monoclinic Ni₃Te₄ in C2/m was studied in DFT (r2SCAN), where its avg. NN distance at the Ni site (6 neighbors) equals 2.631 angstrom.
Within PET-MAD-S 1.6 (machine-learned potential), trigonal SnSi₂ in P3m1 is found to have an average volume per atom of 24.8 Å³ per atom.
rhombohedral Mg₃CdO₄ in R3̄m was studied in MACE-MPA-0 (machine-learned potential), where its min. optical phonon freq. at Γ (imag. as negative) equals 55.73 cm^-1.
Within DFT (r2SCAN), IrIn6O12 in R-3 (+1% uniaxial strain along [0001]) is found to have a cell parameter a of 9.480 angstrom, a c-axis length of 9.065 angstrom, a volumetric mass density of 7.578 g/cm^3, a mean nearest-neighbour distance of 2.029 angstrom, a distance from indium to the closest atom in its first coordination shell of 2.076 angstrom and a largest In–ligand distance in the first coordination shell of 2.286 angstrom.
Within DFT (LDA), monoclinic InNbS₃ in P2₁/m (under biaxial strain of -1% in the (100) plane) is found to have a DOS within ~0.2 eV of EF of 0.213 states/eV per atom.
Hg2Mg5S7 in I-4m2 was studied in SevenNet-0 (machine-learned potential), where its VRH shear modulus G equals 18.81 GPa, its Hill Young's modulus EH equals 50.35 GPa, its elastic stiffness constant C11 equals 82.38 GPa, its elastic stiffness constant C12 equals 28.28 GPa, its elastic stiffness constant C13 equals 44.50 GPa and its elastic stiffness constant C33 equals 67.38 GPa.
Within HSEsol, Si2HCl5 in P21/c (at 0.5 GPa) is found to have an average electron effective mass of 1.91 m0.
triclinic AlPTe₂Se₂ in P1 was studied in r²SCAN+D3(BJ), where its E_f equals -0.27 eV atom⁻¹.
trigonal Hf₃PtSe₈ in P3̄m1 (under biaxial strain of -1.5% in the (0001) plane) was studied in r²SCAN+D3(BJ), where its cell parameter a equals 3.676 angstrom, its c-axis length equals 24.32 angstrom, its volumetric mass density equals 7.949 g/cm^3, its mean nearest-neighbour distance equals 2.611 angstrom, its distance from hafnium to the closest atom in its first coordination shell equals 2.648 angstrom and its largest Hf–ligand distance in the first coordination shell equals 2.648 angstrom.
Within PET-OMat-S (machine-learned potential), monoclinic Sc₃Se₂S₂ in C2/m (-2% axial strain in the [010] direction) is found to have a strain energy of 2.632 meV/atom and an axial stress under uniaxial loading (tensile positive) of -1.849 GPa.
Experiment gives unstrained Ge (Fd-3m) a volume of 22.64 Å³/atom (298 K, diffraction). hexagonal-diamond Ge in P63/mmc (+3% biaxial strain in the (11-20) plane) was studied in DFT (LDA), where its average volume per atom equals 23.4 Å³ per atom.
Within rev-vdW-DF2, tetragonal CuAlOSe in P4/nmm is found to have an average volume per atom of 13.8 Å³ per atom.